Calculated properties

Sc<sub>6</sub>Bi<sub>2</sub>SbTe<sub>3</sub> (C2/m), ε<sub>biax</sub> = -1.5% in the (001) plane; LDA; near-Fermi-level density of states (DOS, window half-width ≈ 0.4 eV): 0.569 states/eV per atom
hexagonal close-packed lutecium; PBEsol; wavenumber of the lowest-lying optical phonon at the Brillouin zone centre (negative if imaginary): 72.51 cm^-1
NaCa<sub>2</sub>Ga<sub>4</sub> (Immm), ε<sub>biax</sub> = -1.5% in the (100) plane; r2SCAN; cell volume per atom: 23.9 Å³/atom
rock-salt cadmium(II) oxide; LDA; cell volume per atom: 12.4 Å³/atom [measured: volume 12.94 Å³/atom (diffraction)]
Y8Te3 (R-3m), at 8 GPa; r2SCAN; a-axis length: 3.771 angstrom; c: 75.46 angstrom; D<sub>calc</sub>: 5.864 g/cm3; ⟨d<sub>NN</sub>⟩: 3.120 angstrom; smallest first-neighbour distance of yttrium: 2.955 angstrom; distance from yttrium to the furthest atom in its first coordination sphere: 3.771 angstrom
HgGeS (Cmcm); AM05 (remark: doubtful: it includes the strain energy of another functional's geometry); formation enthalpy: -0.09 eV/atom
Sn<sub>2</sub>MnTe<sub>4</sub> (R-3m), fixed Ge<sub>2</sub>MnTe<sub>4</sub> cell; vdW-DF-cx; near-Fermi-level density of states (DOS, window half-width ≈ 0.2 eV): 0.399 states/eV per atom; near-E<sub>F</sub> spin polarization: 43.19 %; maximum local spin moment: 3.904 μ_B
Hf2MoPt (P4/mmm); BEEF-vdW; wavenumber of the lowest-lying optical phonon at the Brillouin zone centre (negative if imaginary): 82.27 cm^-1
cubic antiperovskite Ca<sub>3</sub>GeO; B3LYP; theoretical E<sub>g</sub>^dir: 1.014 eV; median energy of optical excitations: 3.550 eV [measured: Ca3GeO (Imma): band gap 0.8 eV (powder, diffuse reflectance)]
tetragonal YOCl (P4/nmm); sX-LDA; theoretical E<sub>gap</sub>: 6.05 eV
TlGeP (P3m1); PET-OMat-S (machine-learned potential); formation enthalpy: 0.14 eV/atom
V<sub>2</sub>Rh<sub>3</sub>Pt (Cmmm); MACE-MPA-0 (machine-learned potential); formation enthalpy: -0.41 eV/atom
1T-VTe2 (P-3m1); rev-vdW-DF2+SOC; net magnetic moment μ: 0.26 μB/atom
Ni<sub>2</sub>BiSbAs<sub>2</sub> (P2<sub>1</sub>); optPBE-vdW; cell volume per atom: 19.6 Å³/atom
Sc3Pd2Al3Ga (P-6); r²SCAN+SOC; cell volume per atom: 17.7 Å³/atom
MnAuLi (I4mm), UUD spin structure; PBEsol; net magnetic moment μ: 0.42 μB/atom
Sn2GeTe3 (C2/c); r2SCAN; formation enthalpy: -0.16 eV/atom
InAl<sub>4</sub>Sb<sub>2</sub>As<sub>3</sub> (I-4m2); LDA; formation enthalpy: -0.29 eV/atom
Mn<sub>2</sub>NiMoO<sub>6</sub> (R3); PBEsol+SOC (remark: doubtful); net magnetic moment μ: 0.72 μB/atom
CsAuC2 (P42/mmc); PET-OMat-S+D3(BJ) (machine-learned potential); Voigt–Reuss–Hill shear modulus: 11.65 GPa; aggregate Young's modulus Y (VRH): 30.41 GPa; elastic stiffness constant C<sub>11</sub>: 164.1 GPa; elastic stiffness constant C<sub>12</sub>: 3.54 GPa; elastic stiffness constant C<sub>13</sub>: 4.41 GPa; elastic stiffness constant C<sub>33</sub>: 11.99 GPa
BaSrTl<sub>4</sub>S<sub>4</sub> (P2/m); HSE06; theoretical E<sub>g</sub>^dir: 2.093 eV; directionally averaged hole effective mass (harmonic mean): 0.348 mₑ
Cu<sub>3</sub>InSnBi (R3); PET-OMAD-S (machine-learned potential); incompressibility: 76 GPa
AgCdAlTe3 (Cm); evGW@r²SCAN; theoretical E<sub>g</sub>^dir: 1.628 eV
ordered Cs$_2$Rb$_{0.5}$K$_{0.5}$Sb (P$\bar{6}$2m, #189), lattice parameters set to Cs$_4$RbKBi$_2$ values; HSE06; ⟨d<sub>NN</sub>⟩: 3.871 angstrom; mean bond length between the Sb site and its 11 nearest neighbours: 4.069 angstrom
Na2LaInSe4 (P2/m); r2SCAN; cell volume per atom: 26.3 Å³/atom
MgPSe3 (R-3); r²SCAN+D3(BJ); cell volume per atom: 23.6 Å³/atom [measured: volume 23.91 Å³/atom (diffraction)]
V<sub>2</sub>MoGe<sub>6</sub> (C222); r²SCAN+D3(BJ); near-Fermi-level density of states (DOS, window half-width ≈ 0.2 eV): 0.474 states/eV per atom
WPt<sub>4</sub> (I4/m); r2SCAN; a-axis length: 6.254 angstrom; c: 3.906 angstrom; D<sub>calc</sub>: 20.96 g/cm3; ⟨d<sub>NN</sub>⟩: 2.743 angstrom; smallest first-neighbour distance of platinum: 2.739 angstrom; distance from platinum to the furthest atom in its first coordination sphere: 2.880 angstrom
Ti<sub>2</sub>TaMoC<sub>3</sub> (P-1), ε<sub>biax</sub> = -1% in the (010) plane; HSE06; cell volume per atom: 11.4 Å³/atom
Li<sub>3</sub>AgI<sub>4</sub> (Pmm2); MACE-MPA-0 (machine-learned potential); cell volume per atom: 34.6 Å³/atom
NaC<sub>12</sub>, 2D slab; r²SCAN+rVV10 (remark: doubtful); vacuum work function: 3.23 eV
ScInPo2 (P-3m1); PBEsol; wavenumber of the lowest-lying optical phonon at the Brillouin zone centre (negative if imaginary): 53.64 cm^-1